Calculated properties

1. magnesium oxide, biaxially strained by -1.5% in the (111) plane: GW (G0W0 from PBE) calculated E_gap 7.46 eV; vs measured: unstrained MgO (Fm-3m): band gap = 8.0 eV (probably optical gap)
2. Zr2FeB2 [P4/mbm], +3.6% shear strain between [001] and [100]: WC magnetization M 0.05 μB/atom
3. HgInGaTe4 [No. 82], biaxially strained by +2.25% in the (001) plane: HSE06@PBE calculated smallest direct gap 1.142 eV
4. BaTiTe2H2 [No. 25]: PBEsol (remark: doubtful: it includes the strain energy of another functional's geometry) formation enthalpy -0.70 eV/atom
5. In2GaAlS6 [No. 146]: SevenNet-0 (machine-learned potential) (remark: without LO-TO splitting) highest optical phonon frequency at Γ 334 cm-1
6. zinc-blende GaP [F-43m]: PBE+D3(BJ) bulk modulus K 86 GPa; vs measured: bulk modulus = 88.7 GPa (zincblende)
7. titanium aluminide [No. 187]: PBE stiffness matrix element C13 67.94 GPa, stiffness matrix element C33 221.4 GPa, stiffness matrix element C44 71.83 GPa
8. WMn [No. 35]: PET-OMat-S (machine-learned potential) formation enthalpy 0.12 eV/atom
9. In2Ga3AlAs6 [No. 156]: PBE0 calculated smallest direct gap 1.487 eV
10. AlGaP2 [No. 115], biaxially strained by -1% in the (001) plane: PBEsol me* 0.35 mₑ
11. TiWAl10 [No. 149]: PBE (remark: doubtful) electronic density of states near the Fermi level (within about 0.4 eV) 0.454 states/eV per atom, spin polarization ratio near the Fermi energy -9.55 %, highest spin magnetic moment among all atomic sites 0.373 Bohr magnetons
12. GaAlO3 [No. 146]: PBE cell parameter a 4.995 Å, unit-cell edge length c 13.64 Å, volumetric mass density 4.889 g/cm³, ⟨dNN⟩ 1.898 Å, shortest O–neighbor distance in the first coordination shell 1.865 Å, largest O–ligand distance in the first coordination shell 2.214 Å
13. sulfur [No. 152], biaxially strained by +2.4% in the (11-20) plane: PBE+D3(BJ) minimum optical phonon frequency ω_min at the Γ point (imaginary modes negative) 121.9 cm-1
14. CoPt [No. 221]: LDA electronic density of states near the Fermi level (within about 0.2 eV) 1.893 states/eV per atom, spin polarization ratio near the Fermi energy -68.04 %, highest spin magnetic moment among all atomic sites 1.761 Bohr magnetons; vs measured: CoPt (P4/mmm): ordered moment = 1.7 μB (powder, for Co, neutron diffraction)
15. osmium monosilicide [No. 221]: PET-OMAD-S (machine-learned potential) energy relative to the P213 phase -9.07 meV atom⁻¹
16. NbMo3S8 [No. 44], biaxially strained by +1% in the (001) plane: PBE+D3(BJ) (remark: doubtful) electronic density of states near the Fermi level (within about 0.4 eV) 0.242 states/eV per atom
17. Cd5HgSe6 [No. 164], at the lattice parameters of Cd5HgS6: PBEsol ⟨dNN⟩ 2.705 Å, average distance from the Se site to its 6 nearest neighbors 2.708 Å
18. WReS4, two-dimensional (2D) nanosheet: PBEsol electron work function 4.40 eV
19. Sn2Ge3Si3 [No. 6]: PBE cell volume per atom 25.2 Å³ per atom
20. 3R-WSe2 [R3m]: LDA calculated smallest direct gap 1.476 eV; vs measured: WSe2 (2H, P63/mmc): smallest direct gap = 1.73 eV
21. CoNi4Cu5 [No. 187], biaxially strained by -1.5% in the (0001) plane: PBEsol cell volume per atom 10.6 Å³ per atom
22. SrMn2As2 [P-3m1], -1% biaxial strain in the (0001) plane: PBEsol (remark: not the ground state) cell volume per atom 19.4 Å³ per atom
23. hafnium carbide [No. 194]: WC (remark: doubtful: it includes the strain energy of another functional's geometry) energy relative to the rock-salt phase 309.4 meV atom⁻¹
24. LaNiZn2 [No. 65]: PBE (remark: doubtful: it includes the strain energy of another functional's geometry) formation enthalpy -0.34 eV/atom
25. NbWTe4 [No. 8]: rev-vdW-DF2 cell volume per atom 25.8 Å³ per atom
26. PbSnO2 [No. 36]: LDA calculated smallest direct gap 1.580 eV
27. BaFe2HfO6 [No. 146]: PBE (remark: doubtful) me* 7.47 mₑ
28. InAlO3 [Cm], +1.6% biaxial strain in the (010) plane: HSE06@PBE calculated E_gap 3.42 eV
29. Na6Se2O8FCl [No. 225]: SevenNet-l3i5 (machine-learned potential) longitudinal acoustic velocity (polycrystalline average) 4.837 km/s, shear sound speed (polycrystalline) 2.706 km/s, elastic Debye temperature θD 355.4 K
30. CaAl2HfO6 [No. 123]: MS2 calculated E_gap 2.37 eV
31. titanium disulfide [No. 164], biaxially strained by +2% in the (0001) plane: GFN1-xTB (tight binding) (remark: doubtful: it relaxed to a cell whose proportions differ from the given one's by over 8%) electronic density of states near the Fermi level (within about 0.2 eV) 0.426 states/eV per atom, ⟨vF⟩ 0.978 10⁵ m/s, ΔE vs. the undeformed cell 5.800 meV atom⁻¹, average in-plane stress (σxx + σyy)/2 (tensile > 0) 2.355 GPa
32. Co2Ni3Cu2 [R3m], -3% biaxial strain in the (0001) plane: AM05 electronic density of states near the Fermi level (within about 0.2 eV) 0.979 states/eV per atom, spin polarization ratio near the Fermi energy -62.63 %, highest spin magnetic moment among all atomic sites 1.678 Bohr magnetons